DFT results

| compound | space group | expt. | theory | remark | result |
|---|---|---|---|---|---|
| V2C (divanadium carbide) | Pbcn, #60 | VC0.5 (alloy, orthorhombic, Pbcn): Debye temperature 490 K (calorimetric) | optB88-vdW | - | speed of sound for longitudinal waves 8.32 km s⁻¹; transverse sound speed cT 4.48 km s⁻¹; Debye temperature θD 670 K |
| orthorhombic calcium chloride | Pnnm, #58 | volume 28.09 Å³/atom (diffraction) | PBE0 | - | average volume per atom 28.8 Å³ per atom |
| zircon-type LuVO4 | I41/amd | highest zone-centre phonon 900 cm⁻¹ (single crystal, polarized micro-Raman spectroscopy) | hybrid DFT (HSE06) | without LO-TO splitting | maximum zone-center phonon frequency (no LO-TO splitting) 945 cm-1 |
| AlB2-type yttrium diboride | - | a = 3.3 Å (AlB2 type) | DFT (r2SCAN) | - | unit-cell edge length a 3.299 Å; length of lattice vector c 3.866 Å |
| SrGe2 | P-3m1 | a = 4.104, c = 5.165 Å (experimental value quoted from Evers et al.) | r2SCAN-L | - | unit-cell edge length a 4.122 Å; length of lattice vector c 5.170 Å |
| Co2SiO4 (cobalt orthosilicate) | Pnma, #62 | bulk modulus 148.2 GPa (olivine, single crystal, 298 K, adiabatic, Hill average of single-crystal constants, resonance) | r2SCANh | - | bulk modulus B 155 GPa |
| C15b ZrNi5 | - | - | DFT (r2SCAN) | - | atomisation energy per atom 5.13 eV per atom |
| monoclinic gallium(III) sulfide | Cc, #9 | a = 11.121, b = 6.409, c = 7.012 Å (powder, synchrotron X-ray diffraction, on the paper's own axes) | MS2 | - | unit-cell edge length a 11.287 Å; cell length b 6.470 Å; length of lattice vector c 7.053 Å; unit-cell angle β 121.04 deg |
| fluorite CdF2 | Fm-3m | bulk modulus 106 GPa | r2SCAN+D4 | - | bulk modulus B 115 GPa |
| Li2In2SiSe6 | Cc, #9 | - | DFT (LDA) | - | ΔEf -0.73 eV per atom |
| La4Cu6MnS10 | P-1 | - | r2SCANh | - | m_spin(Mn) 4.42 Bohr magnetons |
| AlB2-type HfB2 | P6/mmm | volume 9.90 Å³/atom (diffraction) | optB86b-vdW | - | average volume per atom 9.9 Å³ per atom |